{"compound": "CuZnGeSi2As5", "space_group": "P1", "method": "hybrid DFT (HSE06)", "volume [Å³ per atom]": 21.5}
{"compound": "ThC2", "space_group": "I4/mmm", "method": "DFT (PBEsol)", "volume [Å³ per atom]": 14.9, "observed": "ThC2 (C2/c): volume = 14.69 Å³/atom (diffraction)"}
{"compound": "La2ZnSnO6", "space_group": "P2_1/c", "method": "r²SCAN, without spin-orbit coupling", "electron effective mass [electron masses]": 0.53}
{"compound": "Sr4LaRh6P6", "space_group": "Im-3m", "method": "DFT (r2SCAN)", "magnetic moment [μB per atom]": 0.00}
{"compound": "NbI2Cl3", "space_group": "Pmn2_1", "method": "hybrid DFT (HSE06)", "calculated least direct gap [eV]": 2.49}
{"compound": "LiYZnTe3", "space_group": "Cmc21", "method": "r²SCAN+rVV10", "magnetic moment [μB per atom]": 0.00}
{"compound": "Na4AuPbSb", "space_group": "R3m", "method": "DFT (PBE)", "density [g/cm³]": 5.39, "energy above competing phases [meV/atom]": 39, "cohesive energy [eV/atom]": 2.19, "states at Fermi level [per eV per atom]": 0.25}
{"compound": "K2Hf(BO3)2", "space_group": "R-3m", "method": "DFT (r2SCAN)", "calculated band gap [eV]": 4.67}
{"compound": "PdGe2Se2S2", "space_group": "P2/m", "method": "derived from perturbation theory for the dielectric response (r²SCAN)", "birefringence within the layers": 0.449}
{"compound": "Sr3RhSi", "space_group": "P4/nmm", "method": "DFT (r2SCAN)", "magnetic moment [μB per atom]": 0.00}
{"compound": "RhHg2", "space_group": "P4/mmm", "method": "DFT (PBE)", "magnetic moment [μB per atom]": 0.00}
{"compound": "LiCaB", "space_group": "Pnma", "method": "DFT (r2SCAN)", "magnetic moment [μB per atom]": 0.00}
{"compound": "CsNaO", "space_group": "Pnma", "method": "r²SCAN+rVV10", "bulk modulus [GPa]": 13}
{"compound": "rhombohedral sodium azide", "method": "DFT (r2SCAN)", "density [g/cm³]": 1.90, "energy above competing phases [meV/atom]": -25, "cohesive energy [eV/atom]": 3.99, "observed": "density = 1.846 g/cm³ (hexagonal, 293 K)"}
{"compound": "AgBrF4", "space_group": "C2/m", "method": "DD-r²SCANH with spin-orbit coupling", "calculated band gap [eV]": 5.05}
{"compound": "CaMnCdP2", "space_group": "P2_1/m", "method": "r²SCAN+rVV10", "hole mass in the heaviest direction [mₑ]": 1.86, "holes' distance to the next band at their edge [eV]": 0.09, "electrons' least distance to the next band, among the states near their edge [eV]": 0.00, "holes' least distance to the next band, among the states near their edge [eV]": 0.03, "distance from the electrons' edge to the other spin's [eV]": 0.00, "distance from the holes' edge to the other spin's [eV]": 0.00}
{"compound": "AgHgTaSe4", "space_group": "I-4", "method": "hybrid DFT (HSE06)", "calculated least direct gap [eV]": 1.40, "density [g/cm³]": 6.32, "energy above competing phases [meV/atom]": 118}
{"compound": "Cs6Na2Te", "space_group": "Fm-3m", "method": "r²SCAN+rVV10", "volume [Å³ per atom]": 85.8}
{"compound": "Ruddlesden-Popper Sr2SnO4", "space_group": "I4/mmm", "method": "DFT (r2SCAN)", "magnetic moment [μB per atom]": 0.00}
{"compound": "BaBi3", "space_group": "Pm-3m", "method": "r²SCAN+rVV10", "lowest plasma frequency of any direction [eV]": 6.40, "highest plasma frequency of any direction [eV]": 6.40, "root-mean-square Fermi velocity [10⁵ m/s]": 10.12, "resistivity times mean free path [10⁻¹⁶ Ω m²]": 13.1, "resistivity times mean free path, along the best axis [10⁻¹⁶ Ω m²]": 13.1, "resistivity times mean free path, along the worst axis [10⁻¹⁶ Ω m²]": 13.1}
{"compound": "V2Mo2Os", "space_group": "R-3m", "method": "DFT (PBEsol)", "phonon-limited resistivity at 300 K [μΩ cm]": 10.2}
{"compound": "Li2ZnIn", "space_group": "F-43m", "method": "r²SCAN+rVV10, for the best-conducting or the mean polarisation", "energy of the lowest plasmon for the best-conducting or the mean polarisation [eV]": 2.11}
{"compound": "Cs2TiN2", "space_group": "Ibam", "method": "r²SCAN+rVV10", "energy above competing phases [meV/atom]": 55}
{"compound": "K2SrBe2H8", "space_group": "R-3m", "method": "r²SCAN+rVV10", "volume [Å³ per atom]": 12.2}
{"compound": "LiHgO", "space_group": "C2/m", "method": "DFT (r2SCAN)", "calculated Kane energy of the transition across the least direct gap [eV]": 1.26}
{"compound": "Li10Hf2MoN8", "space_group": "P2_1/m", "method": "r²SCAN, averaged at 300 K", "mean hole mass [mₑ]": 0.72}
{"compound": "La2GeI2", "space_group": "P-3m1", "method": "DD-r²SCANH with spin-orbit coupling", "calculated band gap [eV]": 0.80}
{"compound": "Na2MgH4", "space_group": "Fd-3m", "method": "DFT (r2SCAN)", "magnetic moment [μB per atom]": 0.00}
{"compound": "epsilon-zirconium dihydride", "method": "DFT (r2SCAN)", "formation energy [eV per atom]": -0.64, "observed": "formation enthalpy = -164 kJ/mol (298 K, calorimetry)"}
{"compound": "barium diselenide", "space_group": "C2/c", "method": "r²SCAN+rVV10", "volume [Å³ per atom]": 33.0, "observed": "volume = 33.10 Å³/atom (diffraction)"}
{"compound": "Sr2CuZnSi2", "space_group": "P-6m2", "system": "wavelength: 633, thickness: 10", "method": "DFT (r2SCAN)", "yellowness b*": 10, "chroma C*": 13, "share of sunlight that a flat surface absorbs [%]": 49, "transmittance of daylight through a film 10 nm thick [%]": 37, "width of the hyperbolic range of photon energy [eV]": 0.31, "contrast of the reflectance between polarisations at 633 nm [points]": 16}
{"compound": "Nb4C3", "space_group": "Pm-3m", "method": "r²SCAN+rVV10", "formation energy [eV per atom]": -0.52}